DFT results

Ag6TaNbS8 [P-4m2] was studied in r2SCAN and r2SCAN+rVV10, where its electronic permittivity equals 4.69, its ionic permittivity equals 0.36, its refractive index equals 2.17, its birefringence equals 0.000, its reflectance below the gap equals 0.136 and its electronic polarisability equals 56.9 Å³ per formula unit. Within r2SCAN and r2SCAN+rVV10, 2H-WS$_2$ is found to have an electronic permittivity of 10.7, an ionic permittivity of 0.02, a refractive index of 3.26, a birefringence of 1.311, a reflectance below the gap of 0.282 and an electronic polarisability of 9.90 Å³ per formula unit. As measured, it has a refractive index of 3.75 (at 1550 nm, in the basal plane, spectroscopic ellipsometry) and a size of the birefringence of 1.31 (roughly, optically negative, for light of 1,550 nm, by spectroscopic ellipsometry, on exfoliated multilayer flakes). As measured, WS2 (3R, R3m) has an electronic permittivity of 6.8 (along c, from reflectance at 0.83 um, at liquid-nitrogen temperature). monoclinic SnB$_2$F$_8$ [C2/m, monoclinic] was studied in HSE, where its electronic permittivity equals 2.33, its refractive index equals 1.53, its birefringence equals 0.050, its reflectance below the gap equals 0.044 and its electronic polarisability equals 9.39 Å³ per formula unit. Ag2 Be1 Si1 Te4 [I-4] was studied in r2SCAN and r2SCAN+rVV10, where its electronic permittivity equals 9.07, its ionic permittivity equals 1.55, its refractive index equals 3.01, its birefringence equals 0.031, its reflectance below the gap equals 0.251 and its electronic polarisability equals 38.5 Å³ per formula unit. triclinic WTmO$_4$Cl [P$\bar{1}$, triclinic] was studied in HSE, where its electronic permittivity equals 3.25, its refractive index equals 1.80, its birefringence equals 0.065, its reflectance below the gap equals 0.082 and its electronic polarisability equals 12.1 Å³ per formula unit. Within HSE, selenate jarosite RbFe$_3$Se$_2$O$_{14}$H$_6$ is found to have an electronic permittivity of 3.22, a refractive index of 1.80, a birefringence of 0.072, a reflectance below the gap of 0.081 and an electronic polarisability of 29.2 Å³ per formula unit. H-LaBO3 [P21/m] was studied in r²SCAN, where its electronic permittivity equals 3.49, its ionic permittivity equals 10.5, its refractive index equals 1.87, its birefringence equals 0.149, its reflectance below the gap equals 0.091 and its electronic polarisability equals 6.96 Å³ per formula unit. When LaBO3 (Pnma) is measured, the refractive index is 1.8 (powder, at 589 nm, least principal value, grain immersion in white light). Within r2SCAN and r2SCAN+rVV10, monoclinic Au$_2$Ba$_4$AsP [P2/m, monoclinic] is found to have an electronic permittivity of 9.95, an ionic permittivity of 6.96, a refractive index of 3.15, a birefringence of 0.134, a reflectance below the gap of 0.269 and an electronic polarisability of 52.0 Å³ per formula unit. Co3(C4O4)2(OH)2 [C2/m] was studied in r2SCAN and HSE06 (remark: has imaginary modes), where its electronic permittivity equals 2.78, its refractive index equals 1.67, its birefringence equals 0.143, its reflectance below the gap equals 0.062, its electronic polarisability equals 29.1 Å³ per formula unit and its highest polar longitudinal frequency equals 3806 cm-1. monoclinic BaGe$_2$F$_6$ [C2/c, monoclinic] was studied in r²SCAN, where its electronic permittivity equals 2.52, its ionic permittivity equals 4.80, its refractive index equals 1.59, its birefringence equals 0.033, its reflectance below the gap equals 0.051 and its electronic polarisability equals 12.8 Å³ per formula unit. Within r2SCAN+rVV10 and HSE06, BaCaMnSe3 [Cmcm] is found to have an electronic permittivity of 5.28, an ionic permittivity of 6.03, a refractive index of 2.30, a birefringence of 0.068, a reflectance below the gap of 0.155 and an electronic polarisability of 23.1 Å³ per formula unit. Within r²SCAN, rhombohedral BaHfB$_2$O$_6$ [R$\bar{3}$c, rhombohedral] is found to have an electronic permittivity of 3.19, an ionic permittivity of 8.65, a refractive index of 1.79, a birefringence of 0.129, a reflectance below the gap of 0.080 and an electronic polarisability of 13.1 Å³ per formula unit. monoclinic CuNi$_2$P$_2$O$_8$ [P2$_1$/c, monoclinic] was studied in HSE, where its electronic permittivity equals 3.20, its refractive index equals 1.79, its birefringence equals 0.072, its reflectance below the gap equals 0.080 and its electronic polarisability equals 14.3 Å³ per formula unit. Within PBEsol+U, CuMnPdO4 [Imma] is found to have an electronic permittivity of 18.9, an ionic permittivity of 3.82, a refractive index of 4.34, a birefringence of 0.840, a reflectance below the gap of 0.391 and an electronic polarisability of 15.6 Å³ per formula unit. monoclinic C$_3$H$_{12}$Li$_2$N$_6$O$_7$S [C2/c, monoclinic] was studied in r2SCAN and r2SCAN+rVV10, where its electronic permittivity equals 2.40, its ionic permittivity equals 2.79, its refractive index equals 1.55, its birefringence equals 0.091, its reflectance below the gap equals 0.046 and its electronic polarisability equals 21.0 Å³ per formula unit. Cs3BP2 [C2/c] was studied in r2SCAN and r2SCAN+rVV10, where its electronic permittivity equals 4.29, its ionic permittivity equals 4.22, its refractive index equals 2.07, its birefringence equals 0.355, its reflectance below the gap equals 0.122 and its electronic polarisability equals 27.0 Å³ per formula unit. Within HSE, rhombohedral AlCoBi$_2$O$_6$ [R3, rhombohedral] is found to have an electronic permittivity of 6.06, a refractive index of 2.46, a birefringence of 0.057, a reflectance below the gap of 0.178 and an electronic polarisability of 16.6 Å³ per formula unit. Within HSE, monoclinic Cu$_3$Se$_2$O$_6$Cl$_2$ [C2/m, monoclinic] is found to have an electronic permittivity of 3.80, a refractive index of 1.95, a birefringence of 0.251, a reflectance below the gap of 0.103 and an electronic polarisability of 22.5 Å³ per formula unit. Within r²SCAN, orthorhombic ZnCu$_2$SiSe$_2$S$_2$ [Fmm2, orthorhombic] is found to have an electronic permittivity of 7.46, an ionic permittivity of 2.41, a refractive index of 2.73, a birefringence of 0.125, a reflectance below the gap of 0.215 and an electronic polarisability of 25.4 Å³ per formula unit. Within r²SCAN, monoclinic TiBaSiO$_5$ [C2/c, monoclinic] (remark: has imaginary modes) is found to have an electronic permittivity of 4.32, a refractive index of 2.08, a birefringence of 0.239, a reflectance below the gap of 0.123, an electronic polarisability of 13.1 Å³ per formula unit and a highest polar longitudinal frequency of 955 cm-1. hexagonal ScGdO$_3$ [P6$_3$/mmc, hexagonal] was studied in HSE, where its electronic permittivity equals 3.82, its refractive index equals 1.95, its birefringence equals 0.009, its reflectance below the gap equals 0.104 and its electronic polarisability equals 8.03 Å³ per formula unit. Experiment gives ScGdO3 (Pnma) a refractive index of 2.17 (film, ellipsometry at 400 nm). Within r2SCAN+U and HSE06, orthorhombic Co$_4$SrBa$_3$O$_{12}$ [Pmm2, orthorhombic] (remark: has imaginary modes) is found to have an electronic permittivity of 5.18, a refractive index of 2.28, a birefringence of 0.707, a reflectance below the gap of 0.152, an electronic polarisability of 36.0 Å³ per formula unit and a highest polar longitudinal frequency of 696 cm-1. Within r2SCAN and r2SCAN+rVV10, monoclinic BiAsSe$_3$ [P2$_1$/m, monoclinic] (remark: has imaginary modes) is found to have an electronic permittivity of 17.8, a refractive index of 4.22, a birefringence of 1.478, a reflectance below the gap of 0.381, an electronic polarisability of 27.1 Å³ per formula unit and a highest polar longitudinal frequency of 252 cm-1. Within HSE, rhombohedral SnCoF$_6$ [R$\bar{3}$, rhombohedral] is found to have an electronic permittivity of 2.20, a refractive index of 1.48, a birefringence of 0.009, a reflectance below the gap of 0.038 and an electronic polarisability of 7.31 Å³ per formula unit. Within r²SCAN, orthorhombic Er$_2$SiO$_4$S [Cmce, orthorhombic] is found to have an electronic permittivity of 4.10, an ionic permittivity of 8.82, a refractive index of 2.03, a birefringence of 0.077, a reflectance below the gap of 0.115 and an electronic polarisability of 13.5 Å³ per formula unit. orthorhombic VGaO$_4$ [Cmcm, orthorhombic] was studied in r²SCAN, where its electronic permittivity equals 4.14, its ionic permittivity equals 6.26, its refractive index equals 2.03, its birefringence equals 0.099, its reflectance below the gap equals 0.116 and its electronic polarisability equals 8.39 Å³ per formula unit. orthorhombic BeBaF$_4$ [Pnma, orthorhombic] was studied in r²SCAN, where its electronic permittivity equals 2.21, its refractive index equals 1.49, its birefringence equals 0.014, its reflectance below the gap equals 0.038, its electronic polarisability equals 5.63 Å³ per formula unit and its highest polar longitudinal frequency equals 950 cm-1. Experiment gives BeBaF4 (phase not stated) a refractive index of 1.461 (at 589 nm, greatest principal value). triclinic ZrBa$_4$N$_4$ [P$\bar{1}$, triclinic] was studied in r²SCAN, where its electronic permittivity equals 6.79, its ionic permittivity equals 20.2, its refractive index equals 2.61, its birefringence equals 0.177, its reflectance below the gap equals 0.198 and its electronic polarisability equals 31.9 Å³ per formula unit. monoclinic Ti$_2$Ga$_2$O$_7$ [P2$_1$/c, monoclinic] was studied in r²SCAN, where its electronic permittivity equals 3.95, its ionic permittivity equals 6.62, its refractive index equals 1.99, its birefringence equals 0.098, its reflectance below the gap equals 0.109 and its electronic polarisability equals 16.3 Å³ per formula unit. Within r2SCAN and r2SCAN+rVV10, hexagonal CdSe is found to have an electronic permittivity of 6.36, an ionic permittivity of 3.23, a refractive index of 2.52, a birefringence of 0.017, a reflectance below the gap of 0.187 and an electronic polarisability of 8.70 Å³ per formula unit. Experiment gives it an electronic permittivity of 6.1, a refractive index of 2.45 and a size of the birefringence of 0.0195 (single crystal, at 2600 nm). hexagonal NiCsF$_3$ [P6$_3$/mmc, hexagonal] was studied in r2SCAN+U and HSE06, where its electronic permittivity equals 2.25, its ionic permittivity equals 6.06, its refractive index equals 1.50, its birefringence equals 0.036, its reflectance below the gap equals 0.040 and its electronic polarisability equals 6.19 Å³ per formula unit. In experiments on NiCsF3 (P63/mmc), the refractive index is 1.5102 (at 589 nm, greatest principal value). orthorhombic GaScSr$_2$S$_5$ [Cmc2$_1$, orthorhombic] was studied in r²SCAN, where its electronic permittivity equals 5.37, its ionic permittivity equals 8.13, its refractive index equals 2.32, its birefringence equals 0.109, its reflectance below the gap equals 0.158 and its electronic polarisability equals 29.2 Å³ per formula unit.